First-principles data

Tl₂Zn₃Ga₄S₁₂ in No. 82 by r2SCAN+rVV10 → mean atomic volume 21.8 A^3/atom
LaCoNi₄ in No. 65 by r2SCAN → mean atomic volume 14.2 A^3/atom
CuTi₂TaS₆ in No. 148 by r2SCAN+rVV10 → mean atomic volume 17.5 A^3/atom
YRh₂Si₂ in No. 139 by PBEsol → mean atomic volume 16.0 A^3/atom
MgPtGa in Pnma by r2SCAN → mean atomic volume 16.8 A^3/atom
NaCl-type CsBr by r2SCAN → mean atomic volume 49.0 A^3/atom
PtTeS in No. 156 by r2SCAN+D4 → mean atomic volume 21.1 A^3/atom
MgGa₂S₄ in No. 164 by HSE06+D3 → mean atomic volume 20.0 A^3/atom [experiment: MgGa2S4 (C2/c): volume 20.81 Å³/atom (diffraction)]
NbO(PO4) in P4/nmm by PBEsol → mean atomic volume 12.1 A^3/atom [experiment: NbO(PO4) (P4/n): volume 11.97 Å³/atom (298 K, diffraction)]
Pd₄P in No. 97 by r2SCAN → mean atomic volume 15.0 A^3/atom
Lu₂Ru in No. 140 by PBE → mean atomic volume 22.8 A^3/atom
LiCo₂Ge in No. 225 by r2SCAN → mean atomic volume 10.8 A^3/atom [experiment: volume 11.41 Å³/atom (diffraction)]
Li₂PbHg₃Cl₁₂ in No. 12 by HSE06+D3 → mean atomic volume 24.6 A^3/atom
ThOBr2 in R3m by r2SCAN+rVV10 → mean atomic volume 25.1 A^3/atom
CaV2O6 in C2/m by r2SCAN → mean atomic volume 14.2 A^3/atom
LaPt₂Al₂ in No. 129 by r2SCAN → mean atomic volume 19.5 A^3/atom